First-principles data

compound & symmetry & system & method & remark & computed smallest direct gap [eV] & lab value \\
\hline
HfSnS4 & - & sheet & HSE06 & - & 1.827 & - \\
sodium indate & R$\bar{3}$m & +1.6% biaxial strain in the (0001) plane & PBEsol & - & 2.012 & NaInO2 (R-3m): optical gap 3.85 eV (from a Tauc plot, at an unstated temperature, by diffuse reflectance, on a powder) \\
h-boron nitride & P6$_3$/mmc & started as P63/mmc & LDA & - & 3.441 & BN (hexagonal (layered), P63/mmc): smallest direct gap 6.42 eV (film, 300 K, photocurrent excitation spectroscopy) \\
CdHgTe$_2$ & P$\bar{4}$m2 & - & PBE & doubtful: the gap is so narrow that the bands may be crossed or inverted & 0.077 & - \\
BiSbTe$_3$ & - & isolated sheet & revPBE & - & 1.036 & - \\
In$_8$TeS$_3$Se$_4$ & P3m1 & -2% uniaxial strain along [1-100] & r2SCAN+D3(BJ) & - & 0.445 & - \\
vacancy-ordered double perovskite rubidium hexachlorozirconate & - & - & r2SCAN & - & 4.015 & - \\
Zr$_2$SnPtS$_8$ & C2/m & +2.4% biaxial strain in the (100) plane & HSE06@PBE & - & 1.277 & - \\
CsLiH4SO5 & Cm & +3% biaxial strain in the (001) plane & PBE & - & 4.696 & - \\
Cu2InGaO4 & P-3m1 & - & PBEsol & - & 0.827 & - \\
zirconia & P4$_2$/nmc & - & HSE06@PBE & - & 6.172 & ZrO2 (tetragonal, P42/nmc): smallest direct gap 5.87 eV (film, nanostructure, 5 nm layers in Al2O3 nanolaminate, Al2O3 absorption subtracted, optical transmission and reflection) \\
Al$_4$SbAs$_3$ & P$\bar{4}$3m & - & PBE0 & - & 2.148 & - \\
CaGe$_2$O$_5$ & P$\bar{1}$ & -1.5% uniaxial strain along [010] & revPBE+D3(BJ) & - & 2.406 & - \\
PbCd5Se6 & P3m1 & +1.2% biaxial strain in the (0001) plane & revPBE & - & 1.070 & - \\
Pb2HfZrO6 & P4/mmm & on the lattice of Pb2HfTiO6 & HSE06 & - & 3.391 & - \\
WSSe & R3m & - & LDA (VWN) & - & 1.803 & WSSe (alloy, P63/mmc): optical gap 1.77 eV (1 layer, micro-photoluminescence peak) \\
Sn2Ge2Se3Te & Pm & +3.38% shear strain between [010] and [001] & GW (G0W0 from PBE) & doubtful: the k-points may have missed a band edge, or a crossing of bands & 0.971 & - \\
AlBNP & P$\bar{6}$m2 & on the lattice of AlBNAs & HSE06 & - & 0.862 & - \\
SrAl$_2$HfO$_6$ & P4/mmm & at 6 GPa & PBE0@PBE & - & 5.356 & - \\
Pb4Sn3Te7 & C2/m & +1% uniaxial strain along [100] & HSE06@PBE & - & 0.653 & - \\
4H diamond (carbon) & - & - & mBJ & - & 6.317 & C (diamond, Fd-3m): smallest direct gap 7.4 eV (298 K) \\
CuInGeSe$_4$ & I$\bar{4}$ & +2% biaxial strain in the (001) plane, other dimensions held & PBEsol & - & 0.610 & - \\
BaMgF2Br2 & Cm & on the lattice of BaMgF2Cl2 & PBE0@PBE & - & 6.109 & - \\
In$_2$GaAlSe$_6$ & Cm & - & PBEsol & - & 1.118 & - \\